RbCuC2 (P42/mmc): theory against experiment

Volume. Calculations give 25.73 Å³/atom with PET-OMat-S (machine-learned potential), 25.24 Å³/atom with MS2, 24.95 Å³/atom with rSCAN, 26.81 Å³/atom with MS-PBEl, 23.87 Å³/atom with PBEsol+D3, 22.82 Å³/atom with LDA, 24.93 Å³/atom with r²SCAN, 25.74 Å³/atom with SevenNet-0 (machine-learned potential), 24.54 Å³/atom with PBEsol, 24.17 Å³/atom with r2SCAN+rVV10, 26.01 Å³/atom with MS1, 24.28 Å³/atom with WC, 25.98 Å³/atom with HSE06 and 23.74 Å³/atom with MACE-MPA-0 (machine-learned potential). In the lab it is 25.13 Å³/atom (diffraction).

Lattice constant a. Calculations give 4.942 Å with HSE06 and 4.893 Å with r²SCAN. Measurements give 4.918 Å (X-ray powder diffraction).

Highest zone-center phonon (calculated without LO-TO splitting). Calculations give 1992 cm⁻¹ with r²SCAN. In the lab it is 1949 cm⁻¹ (powder, FT-Raman).

Lattice constant c. Calculations give 8.332 Å with r²SCAN and 8.509 Å with HSE06. Experiment gives 8.326 Å (X-ray powder diffraction), 8.285 Å (diffraction) and 8.173 Å (10 K, time-of-flight neutron powder diffraction).